TiSnS4 (P2/m), neutral S_Sn defect, simulation box of 24 atoms | PBE+D3(BJ) | average outward displacement of the defect's nearest neighbors: -0.092 Å | maximum host-atom displacement: 0.211 Å
CsGaRe2O6 (P4/mmm), N substituting for O (4-fold site), 8.33% N | DFT-PBEsol | lattice parameter along the a axis: 5.921 Å | lattice constant c: 3.801 Å | average bond length at the dopant site (2 nearest neighbors): 1.850 Å | volume change per atom: -0.021 %
1T-HfSe2 (P-3m1), freestanding sheet, 1-layer slab | MS2 | ionization potential (IP): 5.7 eV
Na3Bi, (110) film, about 13 Å thick | DFT (LDA) | theoretical bandgap: 0.0 eV
LuScSi2O7 (C2), neutral O_i defect, simulation box of 33 atoms | DFT-PBEsol | maximum host-atom displacement: 0.963 Å
SrCuNiAs2(100) surface (I-4m2), 4.1 Å thick | DFT-PBE | workfunction: 3.6 eV
MnSnGe(100) surface (P4/nmm), 6.5 Å thick | DFT-PBE (remark: not the ground state) | total magnetic moment per atom: 0.9 μ_B/atom
MoAl2 (P4/mmm), neutral Al_Mo defect, simulation box of 36 atoms | DFT-r2SCAN | density of states within about 0.4 eV of the Fermi energy: 0.362 states/eV per atom
Cu3Ni3SeS5 (P3m1) | DFT-PBEsol | ΔE_f: -0.2 eV per atom
PtTe2, freestanding sheet | DFT-r2SCAN | ionization potential (IP): 5.0 eV
MgIn2 (C2/m), neutral Mg_In defect, In-rich environment, 27 atoms per supercell | DFT-PBEsol | E_form: 0.2 eV
tetragonal GeO2(100) surface, 4.5 Å thick | DFT-HSE06 | theoretical lowest direct bandgap: 4.305 eV; vs lab value: bulk GeO2 (rutile, P42/mnm): band gap 4.68 eV (10 K, optical absorption)
AgAl(10-10) surface (P-3m1), 10.3 Å thick | DFT-PBE | theoretical bandgap: 0.0 eV
ordered Ga0.5Al0.5As(010) surface (Cm), 6.0 Å thick | DFT-PBEsol | avg. NN distance r_NN: 2.442 Å | film thickness (nucleus to nucleus): 4.465 Å | separation of the closest pair of atoms: 2.417 Å
ordered PtCuTe1.5S0.5 (I4/mmm) | DFT-PBE (remark: doubtful: it includes the strain energy of another functional's geometry) | mixing enthalpy with respect to P4/mmm PtCuTe2 and P4/mmm PtCuS2: 60.94 meV atom⁻¹
AlSi5Ge6 (P3m1), closely spaced dopants | DFT-PBE (remark: doubtful) | pair binding energy (negative = bound): 0.312 eV
FeCoB (Fmmm) | DFT-PBE | atomic volume: 9 Å³ per atom
IrTe2(001) surface (Pa-3), 6.5 Å thick | DFT-PBE | avg. NN distance r_NN: 2.646 Å | film thickness (nucleus to nucleus): 4.968 Å | separation of the closest pair of atoms: 2.641 Å
ordered Cs0.6K0.4Cl(110) surface (P4/mmm), 8.6 Å thick | BLYP | electron affinity χ: 0.3 eV
MgInAl10 (C2/m) | DFT-r2SCAN | density of states within about 0.4 eV of the Fermi energy: 0.354 states/eV per atom
TiTaAl4 (Amm2) | DFT-PBEsol | density of states within about 0.4 eV of the Fermi energy: 0.434 states/eV per atom
Si3Ge2Sn(11-20) surface (P3m1), 6.0-Å-thick slab passivated with hydrogen | HSE06@PBE | ionization potential (IP): 5.1 eV
corundum-type In2O3(0001) surface, 9.8 Å thick | revPBE (remark: doubtful: it includes the strain energy of another functional's geometry) | E_surf: 1.0 J m⁻²
ZnO, thin (10-10)-oriented layer, ~11 Å thick, outermost Zn replaced by Cd | optB88-vdW | theoretical lowest direct bandgap: 0.514 eV